Ti2Ga3B in Imm2, orthorhombic by r²SCAN+D3(BJ) -> volume per atom 13.8 Å³ per atom
Cs2La2ZnCdTe6 in Amm2, orthorhombic by DFT-PBEsol -> volume per atom 38.1 Å³ per atom
Mg3ZnO4 in P4/nmm, -2.25% biaxial strain in the (001) plane by PET-OMAD-S (machine-learned potential) -> volume per atom 9.2 Å³ per atom
Ca2LaTaO6 in R-3, rhombohedral, under 5 GPa by DFT-r2SCAN -> volume per atom 14.0 Å³ per atom
InBiS2 in P2/c, monoclinic by OFR2 -> volume per atom 25.3 Å³ per atom
LiSe8 in C2/m, monoclinic by HSE06+D3(BJ) -> volume per atom 23.5 Å³ per atom
TiSi2S6 in P-31m, trigonal by DFT (LDA) -> volume per atom 16.5 Å³ per atom
Ba2IrNiO6 in Fm-3m by MACE-MPA-0 (machine-learned potential) -> volume per atom 13.6 Å³ per atom
GeSbS3 in R-3 by HSE06+D3(BJ) -> volume per atom 22.6 Å³ per atom
Ta3AlC2 MAX phase, ε_[0001] = +1.5%, uniaxial by DFT-r2SCAN -> volume per atom 13.3 Å³ per atom [lab value: unstrained Ta3AlC2 (P63/mmc): volume = 13.32 Å³/atom (293 K, diffraction)]
Pb4SSe3 in P4/mmm, tetragonal by DFT (LDA) -> volume per atom 26.8 Å³ per atom
SrGeNb2O8 in C2/m, monoclinic, (001) in-plane biaxial strain of -3% by N12 -> volume per atom 14.5 Å³ per atom
Hg3Zn2Al in Cmmm, orthorhombic by SOGGA (remark: doubtful: it relaxed to a cell whose proportions differ from the given one's by over 8%) -> volume per atom 18.7 Å³ per atom
CsNaMg2As2 in P4mm, tetragonal by PET-MAD-S 1.6 (machine-learned potential) -> volume per atom 28.8 Å³ per atom
HfAg5 in P4/mmm, tetragonal, (001) in-plane biaxial strain of +2% by MACE-MPA-0 (machine-learned potential) -> volume per atom 18.7 Å³ per atom
cubic gallium antimonide by DFT (LDA) -> volume per atom 27.6 Å³ per atom
PtRhB2 in I-4m2, tetragonal by DFT-r2SCAN -> volume per atom 13.4 Å³ per atom
MgCdPt2In2 in P-4m2, tetragonal by r²SCAN+SOC -> volume per atom 21.3 Å³ per atom
KLiO in F-43m by MACE-MPA-0+D3(BJ) (machine-learned potential) -> volume per atom 16.3 Å³ per atom
CuNiH3 in Pm-3m by MS1 -> volume per atom 6.5 Å³ per atom
PtIn in P63/mmc by DFT (LDA) -> volume per atom 19.3 Å³ per atom
primitive-mixed CuAu CZTS by rev-vdW-DF2 -> volume per atom 20.1 Å³ per atom [lab value: Cu2ZnSnS4 (I-4): volume = 20.02 Å³/atom (293 K, diffraction)]
LaAuSi in Pmmm, orthorhombic by DFT-PBEsol -> volume per atom 22.5 Å³ per atom
NaLaIn2Cl6 in R3, rhombohedral by DFT-HSE06 -> volume per atom 32.9 Å³ per atom